Computed values

* MnAu4 (I4/m), (110) surface, 9.1 Å film: LDA work function 5.08 eV
* HfSTe (P3m1), sheet, 4 layers: rev-vdW-DF2 (remark: doubtful) work function 4.72 eV
* rhombohedral Ta2CS (R-3m, #166), (11-20) slab, 8.1 Å film: r²SCAN work function 4.09 eV
* γ-P3N5, (100) slab, 3.9 Å film: PBEsol work function 5.02 eV
* full-Heusler Co2CrSi, (110) slab, 6.0 Å film: PBE work function 4.70 eV
* monoclinic HfZr5N6 (C2/m, #12), (100) slab, 13.8 Å film: r²SCAN work function 2.06 eV
* SnWS4, atomically thin sheet: PBE work function 5.89 eV
* tetragonal TaP4 (P4/mmm, #123), (101) slab, 10.8 Å film: PBE work function 4.67 eV
* rhombohedral ZrRuN2 (R-3m, #166), (11-20) slab, 9.9 Å film: PBEsol work function 4.07 eV
* Co3B (Pnma), (010) surface, 9.8 Å film: r²SCAN work function 4.09 eV
* Ni3Ga2Sb2 (C2/m), (110) surface, 7.3 Å film: LDA work function 4.62 eV
* orthorhombic ordered W0.5Mo0.5Si2 (Cmme, #67), (110) slab, 7.9 Å film: rev-vdW-DF2 work function 4.99 eV
* monoclinic CoNiSi2 (P2_1, #4), (100) slab, 13.2 Å film: LDA work function 5.19 eV
* Mo, (110)-oriented film, about 9 Å thick, with Ag for the outermost Mo: PBE work function 4.52 eV
* Ni2TlS2, (101)-oriented film, about 7 Å thick, with Se for the outermost S: HSE03 (remark: doubtful: this k-mesh is coarse for a metal) work function 4.57 eV
* orthorhombic TaWN2 (Imm2, #44), (100) slab, 8.7 Å film: optB88-vdW work function 4.78 eV
* cubic S (Pm-3m, #221), (001) slab, 15.2 Å film: PBEsol (remark: doubtful: the cells may differ in a second way, such as a distortion that only some of them made, so their differences needn't come from the stated change) work function 5.28 eV [observed: S (Fddd): work function = 5.4 eV]
* SrSi2 (P4332), (001) surface, 6.5 Å film: r²SCAN work function 3.39 eV
* face-centered cubic Au, (110) slab, 4.3 Å film: PBEsol work function 5.19 eV [observed: work function = 5.37 eV (fcc, (110) face)]
* ε-FeSi (P2_13, #198), (001) slab, 11.0 Å film: PBE (remark: doubtful) work function 4.62 eV
* trigonal NiCuAl3 (P3m1, #156), (11-20) slab, 6.1 Å film: PBEsol work function 4.65 eV
* trigonal CoNi2Al3 (P-3m1, #164), (10-10) slab, 7.0 Å film: PBE work function 4.24 eV
* L12 NaPb3, (111) slab, 14.0 Å film: PBEsol work function 3.66 eV
* PdNb2S6, neutral Nb vacancy (V_Nb) in a sheet, 27-atom cell: r²SCAN (remark: doubtful) work function 5.28 eV